Calculated properties

When Y2BiO2 (I4/mmm) (-0.75% biaxial strain parallel to (001)) is calculated with PET-OMAD-S (machine-learned potential), the energy relative to the unstrained cell is 1.335 meV/atom and the mean in-plane stress, positive in tension is -1.451 GPa.
We ran PBE on rhombohedral BiFeO3 (R3c) (at 8 GPa) and found that its volume is 11.9 Å³ per atom. When BiFeO3 (R3c) at ambient pressure is measured, the volume is 12.46 Å³/atom (298 K, diffraction).
We ran PBE on ordered Mg0.5Cd0.5 (P3m1) (+3% biaxial strain parallel to (0001)) and found that its volume is 23.0 Å³ per atom. Experimentally, unstrained Mg0.5Cd0.5 (Pmma) has a volume of 21.31 Å³/atom (diffraction).
We ran GFN1-xTB (tight binding) on rock-salt VN (Fm-3m) and found that its energy relative to the WC type structure is -130.0 meV/atom.
We ran r2SCAN on TaWO4 (P-421m) (+1.5% uniaxial strain along [100]) and found that its volume is 11.6 Å³ per atom.
We ran PBE on KNaPt4Se3S3 (Cm) (remark: doubtful) and found that its hole mass (harmonic mean over directions) is 1.284 m_e.
We ran SevenNet-l3i5 (machine-learned potential) on NbHf3O8 (C222) and found that its shear modulus (Hill average) is 33.08 GPa, its Young's modulus (Hill average) is 93.51 GPa, its Poisson's ratio (Hill average) is 0.413, its longitudinal speed of sound in a polycrystal is 5.493 km/s, its transverse speed of sound in a polycrystal is 2.112 km/s and its elastic Debye temperature is 295.1 K.
When K2SbNbO6 (P4/mmm) (-2.4% biaxial strain parallel to (001)) is calculated with PBEsol, the energy relative to the unstrained cell is 22.56 meV/atom and the mean in-plane stress, positive in tension is -12.00 GPa.
When AlB3N3P (Imm2) (at 1.5 GPa) is calculated with rev-vdW-DF2, the calculated smallest direct gap is 2.103 eV.
When ordered Zn0.25Cd0.75O (P-43m) (+0.5% biaxial strain parallel to (111)) is calculated with LDA, the energy relative to the unstrained cell is 0.346 meV/atom and the mean in-plane stress, positive in tension is 0.762 GPa.
When TaNbO5 (Pm) (uniaxial strain ∥ [001]: -1%) is calculated with HSE06@PBE, the calculated smallest direct gap is 4.364 eV.
When HfZrO4 (I41/a) (+4.5% shear strain between [110] and [001]) is calculated with PBE, the energy relative to the unstrained cell is 0.970 meV/atom and the shear stress is 0.541 GPa.
We ran HSE06 on Bi2Sb2S3Te3 (R3m) (+3% biaxial strain parallel to (001)) (remark: doubtful: the step to a band edge, which was taken from another method's bands, may not hold here) and found that its calculated smallest direct gap is 0.416 eV.
When RuSe2 (P-3m1) is calculated with r2SCAN+D3(BJ)-ATM, the volume is 19.4 Å³ per atom. Measurements on RuSe2 (Pa-3) find a volume of 17.41 Å³/atom (diffraction).
We ran PBE on ZrGeO4 (I-4m2) and found that its static permittivity is 14.5.
We ran TPSS on MoH (P42/mmc) (lattice fixed to that of TiH) and found that its density of states within about 0.2 eV of the Fermi level is 0.667 states/eV per atom and its mean Fermi velocity is 4.311 10⁵ m/s.